Simulation summary

When unstrained SiC (2H wurtzite, P63mc) is measured, the density is 3.2 g/cm³ (single crystal, X-ray density, X-ray diffraction). When unstrained SiC (2H, P63mc) is measured, a = 3.08 Å (approximate value). At the PBE level, 2H-silicon carbide (+0.5% uniaxial deformation along [0001]) shows a cell parameter a of 3.090 Å, a lattice constant c of 5.099 Å, a calculated density of 3.157 g/cm3, a ⟨dNN⟩ of 1.894 Å, a shortest C–neighbor distance in the first coordination shell of 1.894 Å and a largest C–ligand distance in the first coordination shell of 1.914 Å.

According to LDA, BiPbSbSe4 in R3m has a formation energy per atom of -0.37 eV/atom.

According to PBE+D4, Ag3ClBr2 in P-3m1 has a computed energy band gap of 0.71 eV.

According to WC, YRh5 in P6/mmm has a D(E) averaged from about 0.2 eV below to about 0.2 eV above EF of 1.235 states/eV per atom.

According to PBE, Zn3HgS4 in P3m1 (under biaxial strain of +1.5% in the (0001) plane) (remark: doubtful) has a static εr of 12.4.

Experimentally, GaP (F-43m) has a formation enthalpy of -100.2 kJ/mol (zincblende, 298 K). According to PBEsol, zinc-blende GaP in F-43m has a formation energy per atom of -0.41 eV/atom.

In experiments on KF (Fm-3m), the highest zone-centre phonon is 185.8 cm⁻¹. At the r2SCAN level, rocksalt potassium fluoride (remark: without LO-TO splitting) shows a highest-frequency Γ mode without LO–TO splitting of 198 cm^-1.

According to PBE, Zn3Mg4O7 in Imm2 (under biaxial strain of +1% in the (010) plane) has a me* of 0.27 m₀.

At the PBE level, Zr2Ba2Se3Te3 in Amm2 shows a mean atomic volume of 32.7 Å³/atom.

At the PBE+D3(BJ) level, SnHfS4 in P-3m1 shows a mean atomic volume of 22.0 Å³/atom.

According to PET-MAD-S 1.6+D3(BJ) (machine-learned potential), Ga2In2Se3Te in P3m1 has a lowest q = 0 optical phonon frequency ν_opt (minus sign if imaginary) of 18.17 cm^-1.

According to PBE, PbAl2TiO6 in P-3m1 has a magnetic moment per atom of 0.02 μ_B/atom.